Calculated properties

1. MnFe2Co2(001) slab (C2/m), 4.5 Å film: PBE E_vac − EF 4.18 eV
2. monoclinic titanium monoxide(100) slab, 16.7 Å film: PBEsol electronic density of states near the Fermi level (within about 0.2 eV) 0.544 states/eV per atom
3. Ag (Fm-3m), (111) surface, 12.0 Å film: PBE E_vac − EF 4.42 eV [measured: work function 4.6 eV (fcc, (111) face, 300 K, UPS secondary electron cutoff)]
4. Al3PAs2 (P3m1): r²SCAN+D3(BJ) calculated Eg (direct) 2.574 eV
5. ScIn2Cu3O6 (C2/m): PBEsol maximum zone-centre vibrational frequency of the computational cell 664.7 1/cm, mixing enthalpy with respect to R-3m ScCuO2 and R-3m InCuO2 22.29 meV per atom
6. ordered In0.5Ga0.5AlO3 (Cm): HSE06@PBE calculated largest eigenvalue gap in the neighborhood of the Fermi level 4.252 eV, calculated energy separation between the highest filled and lowest empty states 4.252 eV
7. tungsten dioxide (WO2), (110) slab, about 10 Å thick, with Se for the outermost O: r2SCAN E_vac − EF 4.66 eV
8. GeSb2Se2Te2 (R-3m): MACE-MPA-0 (machine-learned potential) lowest zone-centre optic mode frequency (negative when imaginary) 18.35 1/cm
9. WGeSi (I4mm), neutral Ge-on-W antisite, 27-atom cell, from the pure elements: PBEsol E_f 3.97 eV
10. BaLaGaO4 (I4mm), neutral O vacancy (next to 1 Ga), 35-atom cell: PBE displacement d_max of the most displaced host atom 0.823 Å
11. marcasite-type osmium diphosphide (Pnnm), neutral Os on the P site, 24-atom cell: r²SCAN+rVV10 (remark: doubtful: the moment doesn't fit the electron count, so bands are partly filled on this k-mesh) total spin magnetic moment of the cell 1.296 μ_B, maximum site-projected spin moment 0.634 μ_B
12. PbSn4 (I-4m2): PBEsol (remark: without LO-TO splitting) highest phonon wavenumber at q = 0 (without LO–TO splitting) 175 1/cm